argutite (GeO2), +2.4% biaxial strain in the (001) plane by HSE06@PBE -> calculated bandgap energy 3.20 eV [measured: unstrained GeO2 (rutile, P42/mnm): band gap 4.68 eV]
tetragonal Ge (I4/mmm), started as I4/mmm by PBEsol+SOC -> calculated bandgap energy 0.00 eV
W2MoC3Si3 (I4mm) by PBEsol -> average DOS within approximately ±0.2 eV of the Fermi level 0.381 states/eV per atom
Ca2TiSnO6 (P4/mmm) by LAK (remark: doubtful: it includes the strain energy of another functional's geometry) -> formation energy -2.91 eV atom⁻¹
monoclinic Ti4NbN5 (C2/m), +2% uniaxial strain along [100], other dimensions held by PBE -> calculated bandgap energy 0.00 eV
tetragonal KLaSn2O6 (P4/mmm), -3% uniaxial strain along [001] by PBEsol -> strain energy per atom 10.96 meV atom⁻¹, uniaxial normal stress (compression negative) -8.836 GPa
hexagonal TaMoB4 (P-6m2) by PBE -> volumetric mass density 9.311 g cm⁻³, ⟨dNN⟩ 1.948 Å, a 3.036 Å, unit cell dimension c 14.31 Å, average Ta-site bond length (10 nearest neighbors) 2.413 Å
Ga2NP (P-6m2) by PBE+D3(BJ) -> formation energy 0.43 eV atom⁻¹
tetragonal VNbO4 (P-4m2) by PBE -> calculated bandgap energy 0.00 eV
Cs2BiVO4 (C2) by PET-OMat-S+D3(BJ) (machine-learned potential) -> atomic volume 23.9 Å3/atom
cubic PtCoAl2 (Fm-3m) by r2SCAN (remark: without LO-TO splitting) -> maximum zone-center phonon frequency (no LO-TO splitting) 327 cm⁻¹
tetragonal SMoO6 (P4/mbm) by r2SCAN -> volumetric mass density 4.342 g cm⁻³, ⟨dNN⟩ 1.743 Å, a 4.957 Å, unit cell dimension c 6.974 Å, average S-site bond length (6 nearest neighbors) 1.735 Å
tetragonal ordered Cd0.5Zn0.5Se (P-4m2), +3% biaxial strain in the (001) plane by PBEsol -> electron band mass 0.07 mₑ
GeSc2Te4, nanosheet, -1.2% biaxial strain in its plane by rev-vdW-DF2 -> strain energy per atom 2.758 meV atom⁻¹, mean normal membrane stress (tension positive) -1.482 N/m
tetragonal LiBeAs (P4/nmm), +2% uniaxial strain along [100] by PBE -> electron band mass 0.32 mₑ
Lu3PtNi3Cd8 (Fm-3m) by PBE -> a 13.28 Å
In3Ga3P4Sb2 (Cm) by PET-MAD-S 1.6+D3(BJ) (machine-learned potential) -> formation energy -0.30 eV atom⁻¹
orthorhombic tridymite (SiO2) (C2221) by PBE+D3(BJ) -> atomic volume 13.3 Å3/atom [measured: volume 15.08 Å³/atom (diffraction)]
Ag3Cu2CoSn2 (R3m) by MACE-MPA-0 (machine-learned potential) -> wavenumber of the lowest-lying optical phonon at the Brillouin zone centre (negative if imaginary) 23.84 cm⁻¹
SnMgO2, nanosheet by LDA -> calculated minimum direct band gap 3.142 eV
rhombohedral ordered HgS0.2Se0.8 (R3m), -2% uniaxial strain along [0001] by PET-MAD-S 1.6 (machine-learned potential) -> strain energy per atom 1.901 meV atom⁻¹, uniaxial normal stress (compression negative) -1.056 GPa
YSc2N3 (P-3m1) by LDA (remark: doubtful: it includes the strain energy of another functional's geometry) -> formation energy -2.20 eV atom⁻¹
B2 HfCo, at 12 GPa by PBE (remark: not the ground state; doubtful) -> magnetic moment 0.00 μ_B/atom
monoclinic Pt3PdGeSi3 (Pm) by WC -> average DOS within approximately ±0.2 eV of the Fermi level 0.245 states/eV per atom